Computed values

Formula	Space group	Case	Functional	Remark	Result	experiment
CdMnZnS3	Imm2	+0.75% biaxial strain in the (001) plane	PET-OMat-S+D3(BJ) (machine-learned potential)	-	mean atomic volume 21.9 Å³/atom	-
SnSi2O6	C2	same cell size and shape as GeSi2O6	PBEsol+D3(BJ)	-	effective mass of electrons 0.51 m0	-
Hf2Nb3SiCN3	Imm2	-	DFT-PBEsol	-	formation energy -0.96 eV/atom	-
VCuBr2F	P2/m	-	LAK	-	magnetic moment 0.60 μ_B/atom	-
SnGeO2S2	Cmmm	at a pressure of 8 GPa	revPBE+D3(BJ)	-	mean atomic volume 14.5 Å³/atom	-
SnSiO4	Cmmm	at a pressure of 2 GPa	MACE-MPA-0+D3(BJ) (machine-learned potential)	-	min. optical phonon freq. at Γ (imag. as negative) 129.3 cm-1	-
KYTi2O6	P4/mmm	-	DFT-PBE	doubtful	hole eff. mass (directional harmonic avg.) 1.162 m0	-
Al4PAs2Sb	Amm2	-	PBE+D3(BJ)	-	formation energy -0.32 eV/atom	-
Zn4Te3S	Cm	+2% uniaxial strain along [010]	DFT-PBEsol	-	computed E_g^dir 0.586 eV	-
Cu2MgHfS4	P-3m1	-	DFT-PBE	-	mass per unit volume 4.502 g/cm3; mean distance to the closest neighbouring atom 2.235 Å; a 3.701 Å; c-axis lattice parameter 14.24 Å; mean Hf-site bond distance (CN = 6) 2.585 Å	-
hexagonal mercury oxide	-	-	DFT (LDA)	-	computed E_g^dir 1.268 eV	-
CdHgZn2S4	Cm	ε_biax = -3% in the (100) plane	HSE06@PBE	-	computed VBM–CBM gap 1.80 eV	-
Li2NbBiO6	R3	under biaxial strain of -1.5% in the (0001) plane, other dimensions fixed	HSE06@PBE	-	computed E_g^dir 3.071 eV	-
K5Cl4I	P4/mmm	-	DFT-PBE	without LO-TO splitting	maximum zone-center phonon frequency (no LO-TO splitting) 183 cm-1	-
AgMnCrF6	P321	-	PBE+U	-	a 9.469 Å; c-axis lattice parameter 4.761 Å	-
Co2Cu3	R-3m	-	EAM (force field)	-	G_Hill 55.28 GPa; isotropic Young's modulus in the Voigt–Reuss–Hill (VRH) scheme 146.6 GPa; C11 243.5 GPa; C12 104.9 GPa; C13 79.35 GPa; C33 246.7 GPa	-
V2InSbO6	P1	-	PBE+U	-	mean atomic volume 12.3 Å³/atom	-
TiVO4	I-4m2	+0.5% uniaxial strain along [001]	PBE+U	-	magnetic moment 0.17 μ_B/atom	-
LaYNb2O8	C2	+4.5% biaxial strain in the (010) plane	DFT-PBEsol	-	effective mass of electrons 1.28 m0	-
HfZrSn2Se8	C2	ε_biax = -1% in the (010) plane	DFT-PBEsol	-	effective mass of electrons 0.61 m0	-
InGaN2	P3m1	-	HSEsol	-	computed E_g^dir 1.389 eV	In0.5Ga0.5N (alloy, wurtzite, P63mc): band gap 1.75 eV (film, 295 K, optical absorption)
B2 CoFe	-	-	DFT-PBEsol	doubtful: the cells may differ in a second way, such as a distortion that only some of them made, so their differences needn't come from the stated change	magnetic moment 2.25 μ_B/atom	saturation moment per atom 2.5 μB (ordered CsCl type, 298 K, atomically ordered, approximate value)
In (indium metal)	Fm-3m	-	DFT-PBEsol	doubtful	mean Fermi velocity ⟨v_F⟩ 14.32 10⁵ m/s	-
Mg3Cu2O5	I4/mmm	-	SevenNet-l3i5 (machine-learned potential)	-	C44 84.23 GPa; Poisson's ratio (Voigt–Reuss–Hill average) 0.315; speed of sound (longitudinal, polycrystalline) 7.231 km/s; transverse wave speed c_T in a polycrystalline solid 3.755 km/s; Debye temperature derived from elastic moduli 589.4 K	-
Pt4GeV	P-6m2	-	AM05	-	magnetic moment 0.17 μ_B/atom	-
GeSiO4	C2	ε_biax = +4.5% in the (001) plane	SevenNet-l3i5 (machine-learned potential)	-	mean atomic volume 17.7 Å³/atom	-
Fe4Co	R-3m	-	rSCAN	doubtful	DOS near E_F (about ±0.2 eV) 1.598 states/eV per atom	-
ZrMoN2	P-3m1	ε_biax = +1% in the (0001) plane	DFT-PBEsol	-	a 2.963 Å; c-axis lattice parameter 5.765 Å; mass per unit volume 8.154 g/cm3; mean distance to the closest neighbouring atom 2.214 Å; shortest bond length from N to its first coordination sphere 2.190 Å; longest N bond length in the first coordination shell 2.285 Å	-
CaSn	Cmcm	-	DFT-PBE	-	DOS near E_F (about ±0.2 eV) 0.501 states/eV per atom	-
CuPt-ordered In2PAs	R3m	-	HSEsol	-	computed VBM–CBM gap 0.76 eV	-
CdHgSeTe	P3m1	-	revPBE+D3(BJ)	-	mean atomic volume 31.5 Å³/atom	-
MgZnO2	R3m	under biaxial strain of +2% in the (10-10) plane, other dimensions fixed	DFT-PBE	-	mean distance to the closest neighbouring atom 2.016 Å; shortest bond length from Mg to its first coordination sphere 2.006 Å; longest Mg bond length in the first coordination shell 2.025 Å	-